Crystal  Space group  Case  Functional  Remark  Result  experiment
GaSbSe2Te  -  ultrathin sheet, in-plane strain: +1.5%, biaxial  DFT (PBE)  without LO-TO splitting  ω_max(Γ) 203 cm-1  -
Cu6Sn5  C2/c  +2% biaxial strain in the (001) plane, other dimensions held  DFT (PBEsol)  -  mean nearest-neighbor separation 2.614 Å; d_min(Sn–first shell) 2.650 Å; largest Sn–ligand distance in the first coordination shell 2.861 Å  -
Zn2PCl  -  ultrathin sheet  DFT (PBE)  doubtful  CBM depth below vacuum 3.68 eV  -
FeSbI  Pmn21  -  DFT (PBEsol)  -  Voigt–Reuss–Hill shear modulus 61.76 GPa; E_VRH 149.1 GPa; ν_H 0.207; polycrystalline longitudinal sound velocity 4.586 km/s; S-wave velocity of the polycrystalline material 2.787 km/s  -
SiBr4  P2_1/c, No. 14  under uniaxial strain of +1.5% in the [001] direction  hybrid DFT (HSE06)  -  calculated band-gap energy 5.30 eV  -
strontium titanium oxide (SrTiO3)  P4/mbm, No. 127  (110) in-plane biaxial strain of +1.6%  DFT (LDA)  -  volume per atom 11.8 A^3/atom  unstrained SrTiO3 (Pm-3m): volume 11.91 Å³/atom (diffraction)
Ga3Al2As3Sb2  I-4m2  at 3 GPa  DFT (PBE)  -  frequency of the lowest Γ-point optical mode (negative values denote imaginary frequencies) 47.24 cm-1  -
titanium tin sulfide (TiSnS4)  P-3m1, No. 164  (0001) in-plane biaxial strain of +1.6%  r2SCAN+rVV10  -  E_strain 5.467 meV atom⁻¹; average in-plane stress (σ_xx + σ_yy)/2 (tensile > 0) 2.602 GPa  -
Al2PAs  P3m1  +1.2% biaxial strain in the (0001) plane  GFN1-xTB (tight binding)  -  E_strain 2.823 meV atom⁻¹; average in-plane stress (σ_xx + σ_yy)/2 (tensile > 0) 1.734 GPa  -
ordered ZnS0.5Se0.5  P3m1, No. 156  at 1 GPa  DFT (PBE)  -  volume per atom 21.5 A^3/atom  -
VBi6P4  P63mc  -  DFT (PBE)  -  volume per atom 30.1 A^3/atom  -
AgCu2In intermetallic  F-43m, No. 216  -  PET-MAD-S 1.6 (machine-learned potential)  -  elastic tensor component C11 105.3 GPa; elastic tensor component C12 107.7 GPa; elastic tensor component C44 39.80 GPa  -
Ti2GeO6  C222  +2.4% uniaxial strain along [100], other dimensions held  DFT (PBEsol)  -  frequency of the lowest Γ-point optical mode (negative values denote imaginary frequencies) 48.45 cm-1; direction-averaged optical dielectric constant 3.242; long-wavelength refractive index n_∞ averaged over polarisation directions 1.800  -
ordered Mg0.5Zn0.5O  R-3m, No. 166  uniaxial strain ∥ [0001]: +2.4%, transverse dimensions constant  DFT (PBE)  -  hole effective mass (harmonic mean over directions) 1.093 mₑ; E_strain 4.939 meV atom⁻¹; uniaxial normal stress (compression negative) 7.008 GPa  -
CaGaGeH  P3m1, No. 156  +2% equibiaxial strain in (0001), other strain components zero  DFT (PBE)  doubtful  conduction-band effective mass 0.20 mₑ  -
lithium bismuth tungsten oxide (LiBiWO6)  Imma, No. 74  -  DFT (PBEsol)  -  volume per atom 15.9 A^3/atom  -
HfTi4CN4  Imm2, No. 44  -  PET-MAD-S 1.6 (machine-learned potential)  -  Voigt–Reuss–Hill shear modulus 156.7 GPa; E_VRH 387.9 GPa; ν_H 0.238; polycrystalline longitudinal sound velocity 7.978 km/s; S-wave velocity of the polycrystalline material 4.680 km/s; θ_D^el 713.0 K  -
B2 TiCo  Pm-3m, No. 221  -  DFT (PBEsol)  -  volume per atom 12.7 A^3/atom  -
V6BC3  Amm2, No. 38  same cell size and shape as Nb6BC3  BLYP  -  mean density of states in a window of roughly ±0.2 eV centred on E_F 0.586 states/eV per atom  -
W2CGe  R-3m, No. 166  -  PET-OMAD-S (machine-learned potential)  doubtful: it relaxed to a cell whose proportions differ from the given one's by over 8%  volume per atom 13.0 A^3/atom  -
SiIn  I-4m2, No. 119  -  DFT (PBEsol)  -  volume per atom 20.6 A^3/atom  -
ordered Sn0.75Ge0.25O2  Cmmm, No. 65  under uniaxial strain of -1% in the [001] direction  rSCAN  -  calculated band-gap energy 1.32 eV  -
Sc2PN  P4/mmm, No. 123  -  DFT (PBE)  -  bulk modulus B_0 124 GPa  -
ZrSi3O8  C2/m, No. 12  -  DFT (PBEsol)  -  average Zr-site bond length (6 nearest neighbors) 2.048 Å  -
ordered Hg0.5Zn0.5S  P3m1, No. 156  -  PET-OMat-S (machine-learned potential)  -  E_f -0.43 eV/atom  -
strontium aluminum telluride (SrAl2Te4)  I422, No. 97  same cell size and shape as BaAl2Te4  PET-OMat-S (machine-learned potential)  without LO-TO splitting  ω_max(Γ) 337 cm-1  -
HfV2C2Si  P3m1, No. 156  (0001) in-plane biaxial strain of -3.6%  DFT (PBE)  -  volume per atom 11.7 A^3/atom  -
ReO3-type AlF3  -  (001) in-plane biaxial strain of -2%  r2SCAN+D3(BJ)  -  conduction-band effective mass 0.57 mₑ  -
titanium chromium sulfide (Ti3Cr3S)  Cm, No. 8  (010) in-plane biaxial strain of +2.4%  DFT (PBEsol)  -  mean density of states in a window of roughly ±0.2 eV centred on E_F 0.769 states/eV per atom  -
Cu3Au-type Ni3Mn  -  -  MEAM (force field)  -  frequency of the lowest Γ-point optical mode (negative values denote imaginary frequencies) 212.7 cm-1  -
SrCaZr2O6  Cmmm  -  MACE-MPA-0 (machine-learned potential)  -  bulk modulus B_0 149 GPa  -
ordered Sn0.2Ge0.4Si0.4  Cm, No. 8  -  DFT (PBEsol)  -  E_f 0.07 eV/atom  -